DFT results

Compound, Space group, System, Theory, Remark, Result, experiment
Al5Ni2, "C2/m, No. 12", "Al_Ni^{0} center, 28 atoms per supercell", optB88-vdW, -, density of electronic states g(E) within roughly 0.4 eV on either side of the Fermi level 0.331 states/eV per atom, -
SiO2, "C2, No. 5", "N_O center (site 4 of 5), sublattice concentration 1/16", PBE+D3(BJ), -, net spin magnetic moment per cell 1 μB; largest atomic spin magnetic moment 0.513 μB, -
CuRu2Ti(110) surface, "P4/mmm, No. 123", film 4.3 angstroms in thickness, PBE, doubtful: it includes the strain energy of another functional's geometry, surface energy per unit area 2.0 J/m^2, -
SrBaF4, "R-3m, No. 166", "K_Ba center, sublattice concentration 1/4", optB88-vdW, -, largest atomic spin magnetic moment 0.135 μB, -
ZnMg3O4, "P4/mmm, No. 123", -, PBE, -, cell length a 3.022 Å; unit cell dimension c 8.537 Å, -
Al5ScN6, "Cm, No. 8", "Si_N center (site 5 of 6), sublattice concentration 1/18", PBEsol, -, cell length a 11.61 Å; unit cell dimension b 3.210 Å; unit cell dimension c 7.675 Å; mean dopant–neighbour distance over the 4 closest atoms 2.329 Å; volumetric strain based on volume per atom 4.635 %, -
BN, "Fmm2, No. 42", "isolated sheet, 1 ML", r²SCAN, -, theoretical minimum vertical band gap 5.394 eV, "BN (hexagonal (layered), P63/mmc): smallest direct gap = 6.42 eV (film, 300 K, photocurrent excitation spectroscopy)"
Al2GaInO6, "R3, No. 146", -, PBEsol+D3(BJ), -, atomic volume 10 Å^3/atom, -
TiNiSi2, P4/mmm, "neutral Ni vacancy, 32-atom cell", LDA, -, density of electronic states g(E) within roughly 0.4 eV on either side of the Fermi level 0.460 states/eV per atom, -
Zn4Ni3Cu, "I4/mmm, No. 139", -, PET-OMat-S (machine-learned potential), -, isotropic shear modulus μ (Hill approximation) 55.38 GPa; VRH Young's modulus 146.8 GPa; maximum zone-centre vibrational frequency of the computational cell 257.7 cm^-1; CuZn–NiZn mixing energy (P4/mmm endmembers as reference) -1.471 meV atom⁻¹; Poisson's ratio (Voigt–Reuss–Hill average) 0.325; polycrystalline longitudinal elastic wave velocity vl 5.011 km/s, -
rocksalt SrS(110) surface, "Fm-3m, No. 225", film 12.7 angstroms in thickness, r²SCAN, -, ⟨dNN⟩ 2.934 Å; height difference between the highest and lowest nuclei in the film 10.60 Å; minimum interatomic distance 2.890 Å, -
TiHfN, "Cmmm, No. 65", "Ti_Hf^{0} center, 24 atoms per supercell", r2SCAN+SOC, -, density of electronic states g(E) within roughly 0.4 eV on either side of the Fermi level 0.447 states/eV per atom, -
Zr6Co7Al16, Fm-3m, "neutral Zr-on-Co antisite (site 1 of 2), 29-atom cell", PBEsol, -, mean outward relaxation of the nearest neighbours around the defect 0.175 Å; largest displacement magnitude among host-lattice atoms 0.175 Å, -
TiWAsP, Imm2, "(010) surface, 8.3 Å film", PBEsol, -, ⟨dNN⟩ 2.437 Å; height difference between the highest and lowest nuclei in the film 7.064 Å; minimum interatomic distance 2.313 Å, -
W2S3Se, "Cm, No. 8", "isolated sheet, 2 layers thick", PBE, -, directionally averaged hole effective mass (harmonic mean) 0.978 m_e, -
NbZrN2, "P-6m2, No. 187", "S_N center, sublattice concentration 1/18", PBE, -, density of electronic states g(E) within roughly 0.4 eV on either side of the Fermi level 0.395 states/eV per atom, -
GaIn4P5, "R3m, No. 160", -, PBEsol, -, enthalpy of formation -0.2 eV/atom, -
NiPS3, "C2/m, No. 12", "S_P^{0} center, 30-atom simulation cell, with respect to the elemental phases", PBE+D3(BJ), -, formation enthalpy 2.0 eV, -
AlGaNAs, "P3m1, No. 156", -, PBE, -, cell length a 3.609 Å; unit cell dimension c 18.01 Å, -
CdSbS2Br, "C2/m, No. 12", -, PBEsol, -, atomic volume 24 Å^3/atom, "volume = 24.56 Å³/atom (293 K, diffraction)"
3R-MoSe2, R3m, "sheet, 1 layer", LDA, -, electron affinity (EA) 4.2 eV, -
anatase-type ZrO2(001) surface, "I41/amd, No. 141", film 10.7 angstroms in thickness, PBEsol, -, surface energy per unit area 1.2 J/m^2, "ZrO2 (amorphous): mean surface energy = 0.7 J/m² (surface enthalpy, derived from experimental data)"
WVGe2Si2, "P4/mmm, No. 123", -, PBEsol, without LO-TO splitting, maximum zone-center phonon frequency (no LO-TO splitting) 411 cm^-1, -
InAgTe2(11-20) surface, "R3m, No. 160", film 9.3 angstroms in thickness, PBE, -, ⟨dNN⟩ 2.768 Å; height difference between the highest and lowest nuclei in the film 8.012 Å; minimum interatomic distance 2.718 Å, -